crystal & symmetry & system & method & remark & result & expt. \\
\hline
InGaNAs & R3m, rhombohedral & - & DFT (PBEsol) & - & density of states N(E) averaged over approximately E$_{F}$ ± 0.2 eV 0.104 states/eV per atom; arithmetic mean of the Voigt and Reuss shear moduli 38.05 GPa; VRH Young's modulus 100.2 GPa; C11 152.9 GPa; C12 66.35 GPa; C13 50.71 GPa & - \\
Ba$_{3}$WS$_{6}$ & Fm$\bar{3}$m, cubic & - & HSEsol & - & theoretical electronic band gap 0.58 eV & - \\
In$_{2}$AlAs$_{3}$ & P3m1, trigonal & on the lattice of In2AlSb3 & MACE-MPA-0+D3(BJ) (machine-learned potential) & without LO-TO splitting & highest optical phonon frequency at Γ 268 cm⁻¹ & - \\
CrSeTe & P3m1 & +2.25% shear strain between [0001] and [11-20] & rev-vdW-DF2 & - & density of states N(E) averaged over approximately E$_{F}$ ± 0.2 eV 0.527 states/eV per atom; Fermi velocity averaged over the Fermi surface 4.308 10⁵ m/s; spin polarization around the Fermi energy 55.39 %; highest spin magnetic moment among all atomic sites 2.581 μB; strain energy per atom 0.651 meV atom⁻¹; shear stress 0.398 GPa & - \\
NiCoO$_{2}$ & R$\bar{3}$m, rhombohedral & +2.25% biaxial strain in the (0001) plane & r2SCAN meta-GGA & doubtful & density of states N(E) averaged over approximately E$_{F}$ ± 0.2 eV 0.219 states/eV per atom & - \\
VIrSi$_{2}$ & Pmc2$_{1}$, orthorhombic & -3% biaxial strain in the (001) plane & LDA+SOC & - & density of states N(E) averaged over approximately E$_{F}$ ± 0.2 eV 0.594 states/eV per atom & - \\
TaMoSe3Te & - & sheet, -2% biaxial strain in its plane & WC & - & density of states N(E) averaged over approximately E$_{F}$ ± 0.2 eV 0.605 states/eV per atom & - \\
ZrMo$_{5}$N$_{6}$ & C2/m, monoclinic & - & AM05 & - & density of states N(E) averaged over approximately E$_{F}$ ± 0.4 eV 0.439 states/eV per atom & - \\
WPb2 & P6222 & +2% biaxial strain in the (0001) plane & DFT (PBEsol) & - & lattice parameter a 5.569 Å; c-axis lattice parameter 7.433 Å; density ρ 14.93 g/cm^3; mean nearest-neighbour (NN) spacing 2.937 Å; minimum distance from Pb to its nearest neighbors 2.937 Å; longest Pb–neighbour distance in the first coordination sphere 3.808 Å & - \\
SnP3 & R-3m & +4.5% uniaxial strain along [0001], other dimensions held & DFT (PBE) & - & density of states N(E) averaged over approximately E$_{F}$ ± 0.2 eV 0.236 states/eV per atom; strain energy per atom 5.553 meV atom⁻¹; uniaxial stress σ (positive in tension) 1.623 GPa & - \\
GeV$_{2}$O$_{4}$ & I2$_{1}$2$_{1}$2$_{1}$, orthorhombic & - & r2SCAN meta-GGA & - & highest spin magnetic moment among all atomic sites 2.560 μB & - \\
rhombohedral KAsF$_{6}$ & R$\bar{3}$, rhombohedral & - & PBE+D4 & - & average volume per atom 14.5 Å^3/atom & volume 14.17 Å³/atom (291 K, diffraction) \\
double perovskite Cs2AgInBr6 & Fm-3m & - & r2SCAN+D3(BJ)+SOC & - & average volume per atom 33.2 Å^3/atom & - \\
strontium hafnium ruthenium oxide (Sr₂HfRuO₆) & C2/m & - & DFT (PBEsol) & - & average volume per atom 12.7 Å^3/atom & - \\
LuF$_{3}$ & P$\bar{3}$c1, trigonal & +2.4% uniaxial strain along [0001] & HSE06@PBE & - & theoretical electronic band gap 10.68 eV & - \\
Ti6AlSiC4 & P-6m2 & +3% biaxial strain in the (0001) plane & r2SCAN+D3(BJ)-ATM & - & strain energy per atom 27.38 meV atom⁻¹; average in-plane normal stress (+ tensile, − compressive) 11.55 GPa & - \\